Calculations on GdPuBr6 [C2] with r²SCAN+rVV10 yield a volume per atom of 36.0 Å³ per atom.
Calculations on AcCmZr2O7 [Imma, No. 74] with HSE06 yield a computed minimum direct energy gap of 4.96 eV and a computed E_gap with SO coupling of 4.44 eV.
Calculations on Cs3OsH7 [Fmm2] with r²SCAN shifted to the HSE06 gap yield an a-axis refractive index at 589 nm of 1.91, a real part of the refractive index for E ∥ b at 589 nm of 1.95 and a refractive index n in the crystallographic c direction at λ = 589 nm of 1.91.
Calculations on HfRhIn [P-62m] with r2SCAN yield a plasma energy of 2.10 eV, a Fermi velocity v_F (rms) of 2.70 ×10⁵ m/s, a product of resistivity and mean free path of 32.8 ×10⁻¹⁶ Ω m², a lowest plasma frequency ω_p of 1.80 eV, a Drude plasma energy (maximum over directions) of 2.60 eV and a ρλ product along the best axis of 21.4 ×10⁻¹⁶ Ω m².
With r2SCAN, we obtain for Y2ZrCo2 [P4/mbm, No. 127] an EFG V_zz (Co) of 3.45 ×10²¹ V/m², an asymmetry parameter of the electric field gradient at Co of 0.42, an absolute value of the nuclear quadrupole coupling constant of cobalt of 35.0 MHz and a position of the highest-frequency peak in the cobalt NQR spectrum of 7.37 MHz.
With r²SCAN+rVV10, we obtain for Ba2GeSb4S10 [P4_2/mbc, No. 135] a density-of-states mass of conduction electrons of 0.45 m₀, a 300 K effective density of conduction-band states N_C of 7.4e+18 cm^-3, a spacing of the two lowest CBs of 0.23 eV, a m_h* of 1.1 m₀, a hole density-of-states effective mass of 0.99 m₀ and a valence band effective density of states N_v at 300 K of 2.5e+19 cm^-3.
Calculations on Rb2Pa2O5F2 [I4/mmm] with r2SCAN yield a VB1–VB2 splitting of 0.00 eV.
Calculations on C14H9Cl3N2 [P-1] with r²SCAN+rVV10 yield a density-of-states mass of conduction electrons of 11 m₀, a 300 K effective density of conduction-band states N_C of 9.3e+20 cm^-3, a spacing of the two lowest CBs of 0.08 eV, a m_h* of 7.4 m₀, a hole density-of-states effective mass of 8.5 m₀ and a valence band effective density of states N_v at 300 K of 6.2e+20 cm^-3.
With r²SCAN+rVV10, we obtain for C18H48GeSi4 [R3] a valence-band hole effective mass within the ab plane of 13 m₀ and a m*_h,∥c of 10 m₀.
Calculations on K3LaNd2O6 [C2/m, No. 12] with r2SCAN yield a density-of-states mass of conduction electrons of 1.5 m₀, a 300 K effective density of conduction-band states N_C of 4.5e+19 cm^-3, a spacing of the two lowest CBs of 0.36 eV, a m_h* of 3.3 m₀, a hole density-of-states effective mass of 4.7 m₀ and a valence band effective density of states N_v at 300 K of 2.6e+20 cm^-3.
With r2SCAN, we obtain for CsCuC2 [P4_2/mmc, No. 131] a r2SCAN E_g w/o SOC of 1.81 eV.
Calculations on Ti5Fe4Ga [P4/mmm, No. 123] with r2SCAN yield a ħω_p (intraband, unscreened) of 3.73 eV, a minimum unscreened plasma energy over polarizations of 2.32 eV, a ħω of the lowest plasmon of 15.53 eV, a solar absorptance of an opaque sample of 44 %, a T_vis of a 10 nm film of 23 % and a width of the hyperbolic region of 0.00 eV.
With r²SCAN+rVV10, we obtain for C16H18Cl2N2OZn [P-1, No. 2] a volume per atom of 10.3 Å³ per atom. In experiments on it, the volume is 11.18 Å³/atom (293 K, diffraction).
With r2SCAN, we obtain for Pd3SnO6 [Cmmm, No. 65] a volume per atom of 11.7 Å³ per atom.
Calculations on FeRu2Ir3 [P2_1/m, No. 11] with r2SCAN yield a D(E_F) of 0.94 per eV per atom.
Calculations on Fr2SeF6 [P-3m1, No. 164] with r2SCAN yield an effective mass of electrons of 1.80 m₀.
With r²SCAN+rVV10, we obtain for Ba2PtIn [Cm, No. 8] an ε_2 at 3 eV excluding the intraband (Drude) term of 4.7 and an ε_2 at 5 eV excluding the intraband (Drude) term of 3.2.
Calculations on Ba5Y8Zn4O21 [I4/m, No. 87] with r2SCAN yield an average Bader volume of Ba of 23.1 Å3, an average Bader volume of Y of 12.1 Å3, an average Bader volume of Zn of 9.5 Å3 and an average Bader volume of O of 13.8 Å3.
With r2SCAN, we obtain for BaZn2Ge2 [P4/nmm] a real dielectric function ε_1(633 nm) of 11 and an imaginary part of the relative permittivity at 633 nm of 18.
Calculations on Cu5Au [P4/mmm, No. 123] with r2SCAN yield a N(E_F) with SOC of 0.28 per eV per atom.
With r²SCAN+rVV10, we obtain for Nb2NiS6 [C2/m, No. 12] a D(E_F) of 0.17 per eV per atom.
With r2SCAN, we obtain for Ag2Au4Zn9 [P-3m1] a ħω_p (intraband, unscreened) of 7.18 eV, a minimum unscreened plasma energy over polarizations of 5.09 eV, a ħω of the lowest plasmon of 11.12 eV, a LSPR quality factor −ε′/ε″ (λ = 633 nm) of 0.81, a solar absorptance of an opaque sample of 24 % and a T_vis of a 10 nm film of 18 %.
Calculations on Hg6Si2O7 [C2/m] with r²SCAN shifted to the HSE06 gap yield a computed absorption onset relative to the band gap of 0.42 eV, an energy at which direct absorption first reaches 10 per micrometre of 3.60 eV, a direct-transition absorption coefficient α(589 nm) of 0.00 per μm and a photovoltaic efficiency limit of a 0.5 μm film from direct optical transitions of 5.7 %.
Calculations on C5H6Cl2HgI2N2 [P-1] with r²SCAN+rVV10 yield an energy above hull (E_hull) of 312 meV/atom, a cohesive energy E_c of 3.92 eV atom⁻¹, a D_calc of 3.48 g cm⁻³ and a formation energy with SOC of -0.119 eV atom⁻¹.